Computed values

compound  symmetry  system  method  computed direct band gap [eV]  expt.
WMoS3Se  Cm  -1.5% biaxial strain in the (100) plane  HSE06@PBE  1.772  -
LiPOS  P3m1  using the LiVOS cell parameters  HSE06  2.120  -
Al5YN6  P4/mmm  -  r2SCAN  1.050  -
InGaAl2N4  Pm  -  GW (G₀W₀@PBE)  2.811  -
ZrSi5N8  I-4  -  LDA  3.324  -
SiGe  P3m1  (0001) plane strained biaxially by +0.8%  PBEsol0  1.551  -
YScAl2O6  P-3m1  (10-10) plane strained biaxially by -2.4%  LDA  4.314  -
Ga4Se3S  P3m1  -  B3LYP  2.083  -
Sr2MgWO6  I4/m  -0.8% uniaxial strain along [001]  r2SCAN  3.331  unstrained Sr2MgWO6 (I4/m): optical gap 3.6 eV (onset of absorption, approximate)
CaMg2Bi2  P-3m1  under uniaxial strain of +1% in the [1-100] direction, other dimensions fixed  GW (G₀W₀@PBEsol)  0.952  -
hafnium germanate  I41md  -  PBE  1.808  -
SnSi2Ge3  Imm2  -  GW (G₀W₀@PBE)  1.016  -
Zn5S2Se2Te  I-4m2  under uniaxial strain of +2% in the [001] direction  PBEsol0  2.654  -
Pb2OSe  P-4m2  -  r2SCANh  0.737  -
cubic SrHfO3  Pm-3m  -  GW (G₀W₀@PBE)  5.921  SrHfO3 (Pnma): band gap 6.1 eV (film, spectroscopic ellipsometry)
ilmenite-type magnesium titanium trioxide  -  -  GW (G₀W₀@PBE)  5.601  band gap 3.7 eV (geikielite)
rock salt NaCl  -  -  GW (G₀W₀@PBEsol)  8.093  band gap 9.0 eV (approximate, optical absorption)
HfSSe  P3m1  under biaxial strain of +2% in the (0001) plane, other dimensions fixed  PBE  1.596  -
BiAlO3  R3m  -  HSE06@PBE  4.098  -
YSnSbS4  -  sheet  HSEsol  1.310  -
thallium monobromide  Fm-3m  using the TlI cell parameters  HSE06  3.314  unstrained TlBr (Pm-3m): smallest direct gap 3.02 eV
TiSSe  P3m1  on the lattice of SnSSe  HSE06  0.509  -
Y2Bi2Se3Te3  Cm  -  vdW-DF-C09  1.043  -
Al2CS  R3m  -  GW (G₀W₀@PBEsol)  2.682  -